Simulation summary

## SrCd<sub>2</sub>F<sub>6</sub> [#162]
DFT-PBEsol results
m<sub>e</sub>*: 0.55 mₑ

## caesium chloride [#194]
DD-PBE0 results
computed minimum direct band gap: 8.350 eV
observed: CsCl (Pm-3m): band gap = 8.3 eV

## MgV<sub>2</sub>S<sub>2</sub>O<sub>4</sub> [#12]
PET-OMAD-S (machine-learned potential) results
isotropic shear modulus μ (Hill approximation): 19.28 GPa
aggregate Young's modulus Y (VRH): 46.69 GPa
highest zone-center phonon frequency of the computed cell: 873.7 cm-1
enthalpy of mixing ΔH<sub>mix</sub> from the C2/m end members MgV<sub>2</sub>O<sub>6</sub> and MgV<sub>2</sub>S<sub>6</sub>: 23.73 meV atom⁻¹
VRH Poisson's ratio: 0.211
longitudinal wave speed c<sub>L</sub> in a polycrystal: 4.147 km/s

## Lu<sub>2</sub>AsBi [#166], in the La<sub>2</sub>AsBi lattice
DFT-HSE06 results
lowest ω<sub>opt</sub>(Γ) (< 0 if imaginary): 43.71 cm-1

## AgCoSeS [#8]
DFT-PBEsol results
remark: doubtful: the cell and its end members may not have kept one structure
enthalpy of mixing ΔH<sub>mix</sub> from the R-3m end members AgCoS<sub>2</sub> and AgCoSe<sub>2</sub>: 2.891 meV atom⁻¹

## MgVO<sub>3</sub> [#63], uniaxial strain ∥ [001]: -3%
DFT-HSE06 results
average volume per atom: 14 Å³/atom
observed: unstrained MgVO3 (Cmmm): volume = 13.88 Å³/atom (diffraction)

## MoSbBi [I4/mmm], +1% biaxial strain in the (001) plane
r2SCAN+D3(BJ) results
computed band-gap energy: 0.0 eV

## Zn3SSe2 [I-4m2], +1.6% biaxial strain in the (001) plane
GW (G0W0@r2SCAN) results
computed band-gap energy: 2.7 eV

## YLu<sub>3</sub>S<sub>8</sub> [#1]
DFT-r2SCAN results
ΔE<sub>f</sub>: -2.0 eV per atom

## Sc<sub>2</sub>Au<sub>2</sub>CdCu [#139]
DFT-PBEsol results
electronic density of states near the Fermi level (within about 0.4 eV): 0.325 states/eV per atom
isotropic shear modulus μ (Hill approximation): 45.62 GPa
aggregate Young's modulus Y (VRH): 121.1 GPa
second-order elastic constant C<sub>11</sub>: 219.2 GPa
second-order elastic constant C<sub>12</sub>: 39.68 GPa
second-order elastic constant C<sub>13</sub>: 80.15 GPa

## Cu<sub>4</sub>ZrS<sub>4</sub> [#121], -0.8% equibiaxial strain in (110)
DFT-r2SCAN results
average volume per atom: 18 Å³/atom

## Sn5Se4Te [R-3m]
PET-MAD-S 1.6 (machine-learned potential) results
ΔE<sub>f</sub>: -0.4 eV per atom

## BaBSe3 [P1]
DFT-PBEsol results
static dielectric constant ε<sub>0</sub>: 11

## Cu2AlGaO4 [P-3m1], 1 + 1 superlattice
DFT-PBEsol results
ΔE<sub>f</sub>: -1.8 eV per atom

## NbRhNi [#194]
DFT-PBEsol results
ΔE<sub>f</sub>: -0.4 eV per atom

## antifluorite dilithium telluride, under biaxial strain of -1.5% in the (001) plane, other dimensions fixed
LC-ωPBE results
lowest ω<sub>opt</sub>(Γ) (< 0 if imaginary): 281.8 cm-1

## lead diselenide [#140], at p = 1.5 GPa
DFT-HSE06 results
average volume per atom: 26 Å³/atom

## Mn2PtSn [F-43m]
PBEsol+DMFT results
remark: not the ground state
largest long-lived d-shell local moment in the paramagnetic state: 3.792 μ_B
largest instantaneous d-shell moment m<sub>inst</sub>: 3.898 μ_B

## HfZrTiSe<sub>5</sub>S [#8]
rVV10 results
ΔE<sub>f</sub>: -1.3 eV per atom

## zinc telluride [#181], uniaxial strain ∥ [0001]: +0.75%
PET-MAD-S 1.6 (machine-learned potential) results
remark: without LO-TO splitting
maximum zone-center phonon frequency (no LO-TO splitting): 187 cm-1
observed: unstrained ZnTe (F-43m): highest zone-centre phonon = 176.8 cm⁻¹ (inelastic neutron scattering at room temperature)

## AsSBr [#2]
optB88-vdW results
lowest ω<sub>opt</sub>(Γ) (< 0 if imaginary): 47.15 cm-1

## Ca<sub>2</sub>IrRhN<sub>2</sub> [#47]
DFT-r2SCAN results
computed band-gap energy: 0.0 eV

## Pt<sub>3</sub>SiGe<sub>4</sub> [#160]
DFT-r2SCAN results
electronic density of states near the Fermi level (within about 0.2 eV): 0.376 states/eV per atom

## InBPSb [R3m], -0.5% uniaxial strain along [0001]
DFT-HSE06 results
computed band-gap energy: 1.1 eV